First-principles data

HSE06 predicts that CdZrCu4 in F-43m has a Hill-averaged Poisson ratio of 0.287, a longitudinal sound velocity vl (polycrystalline) of 4.893 km/s, a vt (polycrystal) of 2.676 km/s and a Debye temperature derived from elastic moduli of 363.3 K.
GAM gives Au6BSn2 in Fm-3m, #225 a Hill-averaged Poisson ratio of 0.399, a longitudinal sound velocity vl (polycrystalline) of 2.732 km/s, a vt (polycrystal) of 1.123 km/s and a Debye temperature derived from elastic moduli of 141.1 K.
LDA gives NaCl-type gallium mononitride a Hill-averaged Poisson ratio of 0.229, a longitudinal sound velocity vl (polycrystalline) of 7.873 km/s, a vt (polycrystal) of 4.667 km/s and a Debye temperature derived from elastic moduli of 735.3 K. In the lab, GaN (P63mc) shows a transverse speed of sound of 4.44 km/s (from the single-crystal elastic constants). In the lab, GaN (wurtzite, P63mc) shows a Poisson's ratio of 0.23, a longitudinal speed of sound of 8 km/s and a Debye temperature of 600 K.
PBEsol gives Zr2ZnIn intermetallic in Cmmm, #65 a Hill-averaged Poisson ratio of 0.304, a longitudinal sound velocity vl (polycrystalline) of 4.729 km/s, a vt (polycrystal) of 2.509 km/s and a Debye temperature derived from elastic moduli of 309.4 K.
PBEsol gives TaCu intermetallic in Cmcm, #63 a Hill-averaged Poisson ratio of 0.361, a longitudinal sound velocity vl (polycrystalline) of 4.411 km/s, a vt (polycrystal) of 2.058 km/s and a Debye temperature derived from elastic moduli of 282.5 K.
PBEsol gives LaPtPdAu intermetallic in Pmmm, #47 a Hill-averaged Poisson ratio of 0.387, a longitudinal sound velocity vl (polycrystalline) of 3.594 km/s, a vt (polycrystal) of 1.542 km/s and a Debye temperature derived from elastic moduli of 195.0 K.
PBEsol predicts that Li4HgP2 in R-3m (remark: doubtful: two programs disagree under PBEsol) has a Hill-averaged Poisson ratio of 0.346.
HSE06 predicts that Cu7Sn in Fm-3m has a Hill-averaged Poisson ratio of 0.330, a longitudinal sound velocity vl (polycrystalline) of 4.501 km/s, a vt (polycrystal) of 2.269 km/s and a Debye temperature derived from elastic moduli of 320.0 K.
r²SCAN predicts that RbPN2 in Fd-3m, #227 has a Hill-averaged Poisson ratio of 0.218, a longitudinal sound velocity vl (polycrystalline) of 8.822 km/s, a vt (polycrystal) of 5.296 km/s and a Debye temperature derived from elastic moduli of 741.4 K.
PET-OMAD-S (machine-learned potential) predicts that niobium trialuminide in R-3m, #166 has a Hill-averaged Poisson ratio of 0.333, a longitudinal sound velocity vl (polycrystalline) of 6.018 km/s, a vt (polycrystal) of 3.014 km/s and a Debye temperature derived from elastic moduli of 403.4 K.
r²SCAN predicts that pyrite iridium(IV) oxide has a Hill-averaged Poisson ratio of 0.296, a longitudinal sound velocity vl (polycrystalline) of 6.473 km/s, a vt (polycrystal) of 3.482 km/s and a Debye temperature derived from elastic moduli of 540.5 K.
PBEsol predicts that ZrAuAg2 in Pmm2 has a Hill-averaged Poisson ratio of 0.377, a longitudinal sound velocity vl (polycrystalline) of 3.876 km/s, a vt (polycrystal) of 1.724 km/s and a Debye temperature derived from elastic moduli of 221.0 K.